Crystal & Space group & System & Method & Remark & Formation energy [eV/atom] & experiment \\
\hline
Ti2CoCuSn2 & P3m1 & - & PET-OMat-S (machine-learned potential) & - & -0.28 & - \\
cubic cadmium zinc scandium oxide CdZnSc$_4$O$_8$ & F$\bar{4}$3m, No. 216 & - & GGA-PBEsol & - & -2.95 & - \\
Ba2Bi2Se5 & P-3m1 & - & r²SCAN+rVV10 & doubtful: it includes the strain energy of another functional's geometry & -1.22 & - \\
trigonal palladium disulfide & P$\bar{3}$m1, No. 164 & - & optB86b-vdW & doubtful: it includes the strain energy of another functional's geometry & -0.35 & PdS2 (Pbca): formation enthalpy -81 kJ/mol, or -0.28 eV/atom (298 K, thermochemical tables) \\
trigonal tin silicide SnSi$_3$ & P3m1, No. 156 & - & LDA & doubtful: it includes the strain energy of another functional's geometry & 0.15 & - \\
trigonal Nb$_2$Se$_3$Te & P$\bar{3}$m1, No. 164 & P$\bar{3}$m1 site ordering, fraction of unlike pairs = 20% & GGA-PBE & doubtful: it includes the strain energy of another functional's geometry & -0.70 & - \\
trigonal Pt-Cu-Sn compound PtCuSn$_2$ & P$\bar{3}$m1, No. 164 & - & WC & - & -0.27 & - \\
orthorhombic Sn$_2$SSe & Pmn2$_1$, No. 31 & - & PET-MAD-S 1.6 (machine-learned potential) & doubtful: it includes the strain energy of another functional's geometry & -0.47 & - \\
hexagonal hafnium cobalt boride HfCoB & P$\bar{6}$2m, No. 189 & - & GGA-PBEsol & - & -0.73 & - \\
monoclinic indium aluminum phosphide In$_3$Al$_5$P$_8$ & Cm, No. 8 & - & PET-OMat-S (machine-learned potential) & - & -0.47 & - \\
tetragonal titanium cadmium nitride Ti$_2$CdN$_2$ & P4mm, No. 99 & - & GGA-PBE & - & -0.84 & - \\
rhombohedral Sb$_2$Ga$_3$P$_5$ & R3m, No. 160 & - & MACE-MPA-0 (machine-learned potential) & - & -0.15 & - \\
hexagonal vanadium tantalum selenide VTaSe$_4$ & P$\bar{6}$m2, No. 187 & - & PBE+D3(BJ) & - & -0.74 & - \\
tetragonal lithium metatantalate & P4/mbm, No. 127 & - & GGA-PBEsol & - & -2.70 & LiTaO3 (hexagonal, R3c): formation enthalpy -1419.2 kJ/mol (298 K) \\
Fe4Mn3YO12 & Immm & - & PBE+U & - & -2.08 & - \\
B2NP & P-6m2 & - & rev-vdW-DF2 & - & 0.12 & - \\
HfZrN2 & P-6m2 & - & GGA-PBEsol & - & -1.93 & - \\
hexagonal lead strontium tin oxide PbSrSn$_2$O$_6$ & P$\bar{6}$m2, No. 187 & - & SevenNet-l3i5 (machine-learned potential) & - & -1.52 & - \\
monoclinic Mg$_2$GeSiN$_4$ & Pc, No. 7 & - & r²SCAN & - & -1.10 & - \\
NiAgIn & P3m1 & - & GGA-PBE & doubtful: it includes the strain energy of another functional's geometry & 0.06 & - \\
AlB2-type calcium disilicide & P6/mmm, No. 191 & - & vdW-DF & - & -0.29 & CaSi2 (R-3m): formation enthalpy -113 kJ/mol (give or take 0.017, at 298 K, from vapour pressures by Knudsen effusion) \\
rhombohedral Nb-W-Mo compound Nb$_2$W$_2$Mo$_3$ & R3m, No. 160 & - & PET-OMat-S (machine-learned potential) & - & 0.34 & - \\
cubic lead silicide PbSi & F$\bar{4}$3m, No. 216 & - & GGA-PBEsol & doubtful: it includes the strain energy of another functional's geometry & 0.47 & - \\
orthorhombic copper metastannate & Pca2$_1$, No. 29 & - & GGA-PBEsol & - & -1.19 & - \\